First-principles data

Cu1 Sb3 Zr2 (P-4m2); PET-OMAD-S (machine-learned potential); bulk modulus 94 GPa
CrBiSe2 (R-3m), on the lattice of CrBiS2; DFT-PBEsol; density of states within about 0.4 eV of the Fermi level 0.388 states/eV per atom; largest spin moment on one atom 2.616 μB
Cd4Te3Se (P-43m), -1.6% biaxial strain in the (001) plane; DFT-PBEsol; hole mass (harmonic mean over directions) 0.129 m_e; energy relative to the unstrained cell 2.395 meV/atom; mean in-plane stress, positive in tension -0.704 GPa
Pd6 Ti1 Y1 (Pmm2); r2SCAN+SOC (remark: doubtful: it includes the strain energy of another functional's geometry); formation energy -0.69 eV per atom
hcp Ni (P6₃/mmc), +3% uniaxial strain along [0001]; DFT (LDA); density of states within about 0.2 eV of the Fermi level 1.937 states/eV per atom; mean Fermi velocity 2.233 10⁵ m/s; spin polarisation near the Fermi level -81.28 %; largest spin moment on one atom 0.617 μB [observed: unstrained Ni (Fm-3m): ordered moment 0.62 μB (for Ni, neutron scattering)]
Ba2 Fe1 O6 Ta1 (P4/mmm), -0.8% biaxial strain in the (001) plane; r2SCAN+rVV10 (remark: not the ground state); net magnetic moment 0.47 μB per atom
Na1 Sc1 Te2 (P6₃/mmc); DFT-PBEsol; calculated band gap 0.47 eV [observed: Na1 Sc1 Te2 (R-3m): band gap 1.2 eV (powder, optical absorption)]
Ag3 Co1 Ni12 (P4/mmm); DFT-PBEsol; net magnetic moment 0.49 μB per atom
Ag1 Cd2 Cu3 S8 Si2 (C2); PET-OMAD-S (machine-learned potential) (remark: without LO-TO splitting); highest zone-center phonon frequency 516 cm⁻¹
ScGeBiTe4, sheet, +0.5% biaxial strain in its plane; DFT (LDA) (remark: doubtful); electron affinity 5.12 eV
Au6 Ge1 In2 (C2/m); DFT-PBEsol; mean distance from the Ge site to its 10 nearest neighbours 2.887 Å
Fe1 Nb1 Ni2 (P4/mmm); DFT-r2SCAN; volume 12.8 Å³ per atom
Al4 B3 Ga1 P8 (Cm); HSE06@PBE; calculated smallest direct gap 1.658 eV
Al1 Br1 S1 (R3m); rSCAN (remark: doubtful: it includes the strain energy of another functional's geometry); energy relative to the P21/m structure 16.98 meV/atom
Cs2 F2 I4 Mn1 (I4/mmm); DFT-r2SCAN; volume 39.1 Å³ per atom
Ta8Ru (I4/mmm); PET-OMAD-S (machine-learned potential); shear modulus (Hill average) 55.36 GPa; Young's modulus (Hill average) 151.7 GPa; elastic constant C11 266.0 GPa; elastic constant C12 157.5 GPa; elastic constant C13 157.3 GPa; elastic constant C33 271.7 GPa
Ag2 Cl6 Na1 P1 (R3); TM; calculated band gap 2.37 eV
Ag2 Cs1 P1 (I4₁/amd); DFT-HSE06 (remark: doubtful: it includes the strain energy of another functional's geometry); formation energy -0.21 eV per atom
Nb2 Si6 Ta1 (I2₁2₁2₁), I212121 order with 33% unlike pairs; PET-MAD-S 1.6 (machine-learned potential); formation energy -0.51 eV per atom
F1 O1 P1 (P2₁), +1.2% uniaxial strain along [001]; SG4; calculated smallest direct gap 4.238 eV
Ca1 Co1 Ge2 Ru1 (I-4m2); DFT-r2SCAN; lattice constant a 4.094 Å; lattice constant c 10.21 Å; density 6.703 g/cm³; mean distance to the nearest neighbour 2.539 Å; shortest distance from Ca to its first shell of neighbours 3.193 Å; longest distance from Ca to its first shell of neighbours 3.272 Å
orthorhombic LaTaO₄, -3% uniaxial strain along [100]; DFT-PBEsol; volume 13.4 Å³ per atom [observed: unstrained LaTaO4 (Cmc21): volume 13.61 Å³/atom (diffraction)]
Cd1 Pb4 Se5 (I4/mmm); DFT-PBEsol (remark: doubtful: the gap is so narrow that the bands may be inverted); mean electron effective mass 0.20 electron masses
HgLi2AcBi2 (P-3m1); DFT-HSE06; density of states within about 0.2 eV of the Fermi level 0.335 states/eV per atom
gray As (R-3m), -2% uniaxial strain along [1-100]; DFT (LDA) (remark: without LO-TO splitting); highest zone-center phonon frequency 236 cm⁻¹ [observed: unstrained As (A7, R-3m): highest zone-centre phonon 257 cm⁻¹ (A1g mode, approximate, Raman spectroscopy)]
PtAg6 (I4/mmm); PET-OMat-S (machine-learned potential); shear modulus (Hill average) 27.88 GPa; Young's modulus (Hill average) 76.64 GPa; elastic constant C11 153.0 GPa; elastic constant C12 63.53 GPa; elastic constant C13 91.32 GPa; elastic constant C33 116.7 GPa
Ge1 O12 Si3 Zn4 (P-1), at 2.5 GPa; DFT-HSE06; longest distance from O to its first shell of neighbours 2.159 Å; change in volume -0.920 %
Bi1 Na1 O6 Sn1 Sr1 (F-43m); DFT-r2SCAN; density 6.457 g/cm³; mean distance to the nearest neighbour 2.207 Å; lattice constant a 8.191 Å; mean distance from the Sn site to its 6 nearest neighbours 2.031 Å
Cu2 Se3 Si1 (Cc); DFT-PBEsol; onset of strong absorption (10 per μm) 1.251 eV; reflectance at 589 nm 34.46 %; refractive index at 589 nm 3.533; extinction coefficient at 589 nm 1.006; refractive index at 193 nm 2.114; extinction coefficient at 193 nm 2.122
B1 Be2 Cl2 K1 O3 (R32); WC; calculated band gap 5.70 eV
Mn2 P1 (I4/mcm); DFT-PBEsol; formation energy -0.38 eV per atom
Ge2 Ni7 Si2 (P3m1), at 3 GPa; WC; density of states within about 0.4 eV of the Fermi level 0.516 states/eV per atom